Calculated properties

formula; space group; case; functional; remark; result; experimental value
defect chalcopyrite CdIn2Te4; I-4; -; HSEsol; -; theoretical band gap 1.65 eV; band gap 1.15 eV (293 K, indirect, unpolarized, optical absorption)
C15 RbBi2; -; -; r2SCAN+rVV10; -; volume 36.3 Å³ per atom; -
rhombohedral Na2Mg(CO3)2; R-3; -; r2SCANh; -; volume 10.3 Å³ per atom; volume 10.54 Å³/atom (diffraction)
monoclinic CsSbSe2; P2_1/c; r2SCAN+rVV10 optimized structure; r2SCAN0; -; theoretical least direct gap 3.03 eV; -
B20 cobalt monosilicide; -; -; optB88-vdW; -; magnetic moment 0.00 μB per atom; -
trippkeite (copper(II) metaarsenite); -; -; r2SCAN+D3; the highest polar mode's; TO phonon at Γ 753 cm⁻¹; -
orthorhombic sodium nitrite; Imm2; -; HSE06+D3; the highest of several in any direction; LO phonon at Γ 1486 cm⁻¹; -
EuIn2As2; P63/mmc; -; HSE06+D3; -; "lattice constant a 4.169 Å; lattice constant c 17.688 Å"; a = 4.205, c = 17.887 Å (hexagonal)
monoclinic Cs2ZnGe3S8; P2_1/c; r2SCAN+rVV10 optimized structure; DD-r2SCANH with r2SCAN's spin-orbit coupling; it relaxed far from the starting structure; theoretical band gap 3.99 eV; Cs2ZnGe3S8 (phase not stated): band gap 3.32 eV
AuCu3-type TmIn3; -; -; vdW-DF-cx; -; formation energy -0.42 eV per atom; -
orthorhombic bismuth zinc oxyborate; Pba2; structure from r2SCAN relaxation; G₀W₀@r2SCAN; -; theoretical least direct gap 4.53 eV; -
monoclinic chromium monosulfide; -; -; HSEsol; -; volume 16.7 Å³ per atom; CrS (P63/mmc): volume 14.81 Å³/atom (diffraction)
rock-salt AgCl; Fm-3m; -; rev-vdW-DF2; -; volume 21.2 Å³ per atom; volume 21.33 Å³/atom (diffraction)
chalcopyrite lithium gallium telluride; -; -; HSE06+D3; -; volume 27.9 Å³ per atom; -
monoclinic K3GdF6; P2_1/c; -; r2SCAN+rVV10; -; "lattice constant a 6.287 Å; lattice constant b 6.586 Å; lattice constant c 10.712 Å; cell angle β 123.81 degrees"; a = 6.376, b = 6.592 Å (single crystal, single-crystal X-ray diffraction, on the paper's own axes)
LiGaS2; Pna21; -; HSEsol; -; "lattice constant a 6.498 Å; lattice constant b 7.830 Å; lattice constant c 6.176 Å"; a = 6.516, b = 7.864, c = 6.221 Å (powder X-ray diffraction, on the paper's own axes)